Simulation summary

| crystal | symmetry | system | functional | remark | result | measured |
|---|---|---|---|---|---|---|
| ordered PbS0.75Te0.25(100) slab | C2/m | 21.3 Å film | PBE | - | surface energy σ 0.35 J m-2 | - |
| ZrWN2 | P-6m2 | neutral Zr_i, 32-atom cell, from the pure elements | PET-MAD-S 1.6 (machine-learned potential) | - | defect formation enthalpy ΔHf 3.58 eV | - |
| hcp Ru(0001) slab | P63/mmc | 12.7 Å film | WC | - | E_vac − EF 5.33 eV | work function = 5.4 eV ((0001) face) |
| In6PSb5(10-10) slab | P-3m1 | 3.7 Å film | PBE | - | surface energy σ 0.34 J m-2 | - |
| NiAs-type NiBi | - | - | MACE-MPA-0 (machine-learned potential) | - | formation energy from the elements -0.04 eV atom⁻¹ | formation enthalpy = -7.4 kJ/mol (298.15 K, solution calorimetry in liquid Bi) |
| NiSb2 | Pnnm | neutral Sb vacancy, 24-atom cell | AM05 | - | density of states within about 0.4 eV of the Fermi energy 0.485 states/eV per atom | - |
| MgGaN(100) slab | P4/nmm | 6.3 Å film | PBEsol+D3(BJ) | - | E_vac − EF 3.67 eV | - |
| HfTi2VO8 | Pm | neutral Ti vacancy (site 1 of 2), 24-atom cell | HSE06 | - | calculated largest eigenvalue gap in the neighborhood of the Fermi level 1.753 eV; calculated E_LUMO − E_HOMO 1.753 eV; net magnetic moment of the simulation cell (spin only) 2 μ_B; maximum atom-resolved spin moment 0.683 μ_B | - |
| Sn4As3(10-11) slab | R-3m | 7.0 Å film | PBE | doubtful: it includes the strain energy of another functional's geometry | surface energy σ 0.45 J m-2 | - |
| Si2GeSn | Pmma | (100) surface, 8.0 Å film, hydrogen-capped | PBE | - | calculated Eg^dir 0.591 eV | - |
| TiGeO4(010) slab | Cmmm | 12.9 Å film | PBE | - | EA 6.63 eV | - |
| ZnSiO3 | C2/m | N_O (next to 2 Si and 1 Zn), 1 in 18 | PBEsol | - | net magnetic moment of the simulation cell (spin only) 1 μ_B; maximum atom-resolved spin moment 0.542 μ_B | - |
| β-Si3N4(0001) slab | - | 4.4 Å film | rVV10 | doubtful: it includes the strain energy of another functional's geometry | surface energy σ 3.04 J m-2 | Si3N4 (phase not stated): mean surface energy = 1.8 J/m² (clean powder) |
| Ta3C2P | R32 | - | PET-OMAD-S (machine-learned potential) | - | volume per atom 12.8 A^3/atom | - |
| CrVO3 | R3c | - | r2SCAN | - | a 4.961 angstrom; cell length c 13.80 angstrom | - |
| ordered In0.5Ga0.5Se | C2/m | free-standing 2D crystal, 3 layers | HSE06@PBE | - | calculated Eg^dir 1.574 eV | - |
| GaBSb2 | P-4m2 | neutral Ga_B, 64-atom cell | PBE | - | calculated E_LUMO − E_HOMO 0.000 eV | - |
| RbKBrI | P4/mmm | neutral V_Br, 32-atom cell | PBE | doubtful: the moment doesn't fit the electron count, so bands are partly filled on this k-mesh | calculated largest eigenvalue gap in the neighborhood of the Fermi level 3.470 eV; calculated E_LUMO − E_HOMO 0.000 eV | - |
| HfC | - | thin film exposing the (001) face, about 9 Å thick, with Ta for the outermost Hf | PBE | - | average nearest-neighbor distance 2.189 angstrom; distance between the outermost atomic planes 6.885 angstrom; nearest-neighbour distance from a substitution site to the rest of the slab 2.051 angstrom | - |
| Al2Cu | - | (110) film, about 8 Å thick | PBE | - | calculated E_gap 0.00 eV | - |
| CaAlSi | - | thin film exposing the (11-20) face, about 10 Å thick (on the ordered crystal's own axes), with Sr for the outermost Ca | MS2 | - | E_vac − EF 3.83 eV | - |
| ReRuB4 | P-6m2 | Mn_Ru, 1 in 4 | r2SCAN | - | substitutional energy 0.32 eV | - |
| α-SnO | P4/nmm | free-standing 2D crystal, 1 layer | PBE+D3(BJ) | - | energy of cleavage 0.55 J m-2 | - |
| TiSiO4(001) slab | P2/c | 4.5 Å film | PBEsol+U | doubtful: it includes the strain energy of another functional's geometry | surface energy σ 1.33 J m-2 | - |
| ordered Ge0.5Si0.5O2 | P21 | neutral F_i, 24-atom cell | HSE06@PBE | - | calculated largest eigenvalue gap in the neighborhood of the Fermi level 3.168 eV; calculated E_LUMO − E_HOMO 2.544 eV; net magnetic moment of the simulation cell (spin only) 1 μ_B; maximum atom-resolved spin moment 0.375 μ_B | - |
| MnSe | R-3m | Ni_Mn, 1 in 14 | PBE | - | a 3.799 angstrom; cell length c 9.282 angstrom; mean distance between the dopant and its 6 nearest neighbours 2.602 angstrom; relative change in mean atomic volume -1.633 % | - |
| Ga2Al2NAs3 | Cm | - | LDA | doubtful: it includes the strain energy of another functional's geometry | formation energy from the elements -0.45 eV atom⁻¹ | - |
| CoNi3B2 | Fmm2 | (110) surface, 7.3 Å film | PBE | - | density of states within about 0.2 eV of the Fermi energy 0.900 states/eV per atom; spin polarization around the Fermi energy -31.82 %; maximum atom-resolved spin moment 1.122 μ_B | - |
| LiRhAl2 | Fm-3m | (110) surface, 10.6 Å film | PBE | doubtful: it includes the strain energy of another functional's geometry | surface energy σ 1.31 J m-2 | - |
| CdCuF4 | I4/mcm | - | PBEsol+U | - | volume per atom 12.1 A^3/atom | volume = 12.21 Å³/atom (293 K, diffraction) |
| ordered CdI1.5Cl0.5 | R-3m | - | r²SCAN+D3(BJ) | - | volume per atom 34.0 A^3/atom | - |
| TaMo2S5Se | Cm | - | optB88-vdW | doubtful: it includes the strain energy of another functional's geometry | formation energy from the elements -1.05 eV atom⁻¹ | - |